{"formula": "CuInMo2O8", "sg": "C2/c", "xc": "r²SCAN", "modulus of elasticity in shear [GPa]": 48, "modulus of elasticity [GPa]": 128}
{"formula": "LaAsO3", "sg": "P21/m", "xc": "r²SCAN+rVV10", "average electron effective mass [m_e]": 1.26}
{"formula": "CuBSeS", "sg": "I212121", "xc": "HSE06", "theoretical lowest direct bandgap [eV]": 2.56, "theoretical SOC-corrected band gap [eV]": 2.54, "theoretical density [g/cm3]": 4.96, "signed distance to the hull of all other phases (positive above) [meV/atom]": 10}
{"formula": "Ga16Al16BiAs31", "sg": "Fmm2", "case": "(110) slab", "xc": "r²SCAN", "remark": "perhaps lowered by a distortion", "surface energy [J m⁻²]": 1.25}
{"formula": "HfNb3C4", "sg": "Pm-3m", "case": "interstitial Si", "xc": "r²SCAN", "V(host + one Si atom) − V(host) [Å3]": 18.4, "total magnetic moment of the cell with one extra Si atom relative to the pristine cell [μ_B]": 0.00}
{"formula": "ZrVGe", "sg": "I4/mmm", "xc": "r²SCAN", "atomic volume [A^3/atom]": 17.1}
{"formula": "MgCr2Se4", "sg": "Fd-3m", "xc": "r²SCAN", "modulus of elasticity in shear [GPa]": 29, "modulus of elasticity [GPa]": 77}
{"formula": "UCCl", "sg": "C2/m", "xc": "r²SCAN+rVV10", "formation enthalpy [eV/atom]": -1.21}
{"formula": "SrCu4Si", "sg": "Cmmm", "xc": "r²SCAN", "remark": "−0.77 eV and −0.65 eV on other faces", "r²SCAN ΔE_ads(H) [eV]": -0.23}
{"formula": "PdAl2", "sg": "Fm-3m", "xc": "r²SCAN", "formation enthalpy [eV/atom]": -0.63}
{"formula": "KAgHfTe3", "sg": "P2_1/m", "xc": "r²SCAN+rVV10", "atomic volume [A^3/atom]": 30.3}
{"formula": "LiCu4Zn8", "sg": "I4/mmm", "xc": "r²SCAN+rVV10", "net magnetic moment μ [μB/atom]": 0.00}
{"formula": "ZnGaAlO4", "sg": "Cmcm", "case": "(100) surface", "xc": "r²SCAN", "remark": "may be polar", "surface energy [J m⁻²]": 2.85}
{"formula": "ThIr3", "sg": "Pm-3m", "xc": "r²SCAN", "ΔE for the lowest-energy site swap of two unlike atoms [eV]": 4.13}
{"formula": "Mg2Cr3O8", "sg": "P6_3mc", "xc": "r²SCAN+U", "theoretical density [g/cm3]": 4.09, "signed distance to the hull of all other phases (positive above) [meV/atom]": 72}
{"formula": "alpha-Zr", "sg": "P6_3/mmc", "case": "(11-21) slab", "xc": "r²SCAN", "E_vac − E_F [eV]": 3.34, "observed": "Zr (α, P63/mmc): work function = 4.05 eV"}
{"formula": "Y2C electride", "sg": "R-3m", "case": "(10-14) slab", "xc": "r²SCAN+rVV10", "E_vac − E_F [eV]": 2.83, "observed": "Y2C (R-3m): work function = 2.9 eV (polycrystal, photoelectron spectroscopy)"}
{"formula": "dreyerite (BiVO4)", "xc": "r²SCAN", "net magnetic moment μ [μB/atom]": 0.00}
{"formula": "Ba3Ga4O9", "sg": "P-1", "xc": "r²SCAN", "theoretical density [g/cm3]": 5.17, "signed distance to the hull of all other phases (positive above) [meV/atom]": -19, "cohesive energy per atom [eV/atom]": 5.22}
{"formula": "Sc23TcSe24S24", "sg": "P1", "xc": "r²SCAN", "atomic volume [A^3/atom]": 21.4}
{"formula": "TiV2", "sg": "I4/mmm", "case": "(001) slab", "xc": "the study of adsorption in HSE06 (starting from r²SCAN's structures)", "adsorption energy E_ads of OH calculated with the HSE06 hybrid functional [eV]": -1.817}
{"formula": "calcium ferrite-type MgAl2O4", "xc": "r²SCAN", "optical dielectric constant calculated with r2SCAN": 3.09, "observed": "MgAl2O4 (Fd-3m): electronic permittivity = 2.77 (300 K, infrared reflectance)"}
{"formula": "orthorhombic LiInS2", "case": "(010) slab", "xc": "r²SCAN", "ionization energy [eV]": 6.46}
{"formula": "Sr2Pd12Ga7", "sg": "P-6", "case": "(11-21) slab", "xc": "r²SCAN", "surface energy [J m⁻²]": 1.23}
{"formula": "BaAg4Te3", "sg": "P4/mmm", "xc": "r²SCAN+rVV10", "bulk modulus B [GPa]": 49}
{"formula": "ZrTiN2", "sg": "R-3m", "case": "interstitial He", "xc": "r²SCAN", "He binding energy (one added atom) [eV]": -4.26, "V(host + one He atom) − V(host) [Å3]": 6.9, "total magnetic moment of the cell with one extra He atom relative to the pristine cell [μ_B]": 0.00}
{"formula": "ZnRh2O4", "sg": "Fd-3m", "xc": "r²SCAN", "formation enthalpy [eV/atom]": -1.15}
{"formula": "Pa3Pd7P4", "sg": "C2/m", "xc": "r²SCAN", "modulus of elasticity in shear [GPa]": 29, "modulus of elasticity [GPa]": 82}
{"formula": "ThP2", "sg": "Pnma", "xc": "r²SCAN", "formation enthalpy [eV/atom]": -1.24}
{"formula": "Zr30GaSn18Si5", "sg": "R-3m", "xc": "r²SCAN", "bulk modulus B [GPa]": 117}
{"formula": "La3Ni3Zn", "sg": "Cmcm", "case": "face: (0 0 1)", "xc": "r²SCAN", "γ_(001) for the most stable termination [J m⁻²]": 0.80}
{"formula": "NbGe", "sg": "Pnma", "xc": "r²SCAN", "atomic volume [A^3/atom]": 16.7}